Calculated properties

Task: estimate the RPA@r2SCAN result for ScP in P63/mmc (started as wurtzite).
Answer: formation energy -1.37 eV per atom
In experiments on ScP (Fm-3m), the formation enthalpy is -343 kJ/mol (298 K, Knudsen effusion at 1767-2209 K).

Q: What does r²SCAN give for Nb3InO9 in P6mm?
A: The formation energy is -2.35 eV per atom.

Task: estimate the r²SCAN result for C6H14CuN4O12 in P-1 (remark: doubtful: it includes the strain energy of another functional's geometry).
Answer: formation energy -0.85 eV per atom

Q: What does MACE-MPA-0 (machine-learned potential) give for BaLiBi in P63/mmc?
A: The formation energy is -0.84 eV per atom.

Q: What does PBEsol+D3(BJ) give for CeAsSb in P4/nmm (remark: doubtful: it includes the strain energy of another functional's geometry)?
A: The formation energy is -0.92 eV per atom.

Task: estimate the PET-OMAD-S (machine-learned potential) result for Y3In3ZrTe8 in R-3m.
Answer: formation energy -0.94 eV per atom

Q: What does RPA@r2SCAN give for V4ZnSnC2 in P-6m2?
A: The formation energy is -0.38 eV per atom.

Task: estimate the BEEF-vdW result for Ba4Pd4Li3AgZn4 in R3m.
Answer: formation energy -0.43 eV per atom

Q: What does PET-OMat-S (machine-learned potential) give for CuSnBi in P-43m?
A: The formation energy is 0.09 eV per atom.

Q: What does GGA-PBEsol give for Mg2BiPO6 in Cmcm?
A: The formation energy is -2.39 eV per atom.

Q: What does PET-OMat-S (machine-learned potential) give for Ti7Ni6 in R-3m?
A: The formation energy is -0.38 eV per atom.

Q: What does GGA-PBEsol give for Cu2GaVS4 in I-4?
A: The formation energy is -0.57 eV per atom.

Q: What does rVV10 give for C18H4Cl4P4S4 in P-1?
A: The formation energy is 0.06 eV per atom.

Q: What does PBEsol+D3 give for Au3AsS4 in Pmn21 (remark: doubtful: it includes the strain energy of another functional's geometry)?
A: The formation energy is 0.07 eV per atom.

Task: estimate the SCAN result for NaBaAgHfS4 in P-42c (remark: doubtful: it includes the strain energy of another functional's geometry).
Answer: formation energy -1.56 eV per atom

Task: estimate the r²SCAN result for Ti5NbCu6 in Immm.
Answer: formation energy -0.05 eV per atom

Q: What does r²SCAN give for GaIn4AsSb4 in R3m?
A: The formation energy is -0.22 eV per atom.

Q: What does GGA-PBEsol give for SrPbSSe in R3m?
A: The formation energy is -1.32 eV per atom.

Q: What does HSE give for Zn2CrAl3O8 in R-3m (remark: doubtful: it includes the strain energy of another functional's geometry)?
A: The formation energy is -2.65 eV per atom.

Q: What does HSE give for Y4Ir7Pb6 in Im-3m?
A: The formation energy is -0.50 eV per atom.

Task: estimate the GGA-PBEsol result for MgHg2Zn2Te5 in C2221 (remark: doubtful: it relaxed to a cell whose proportions differ from the given one's by over 8%).
Answer: formation energy -0.37 eV per atom

Q: What does MS2 give for PbBiSe2F in P4/nmm (remark: doubtful: it includes the strain energy of another functional's geometry)?
A: The formation energy is -0.97 eV per atom.

Q: What does r²SCAN give for Zn6CTeCl6 in P4/mmm?
A: The formation energy is -0.51 eV per atom.

Q: What does PET-OMat-S (machine-learned potential) give for CoPdNi4 in Pm?
A: The formation energy is 0.04 eV per atom.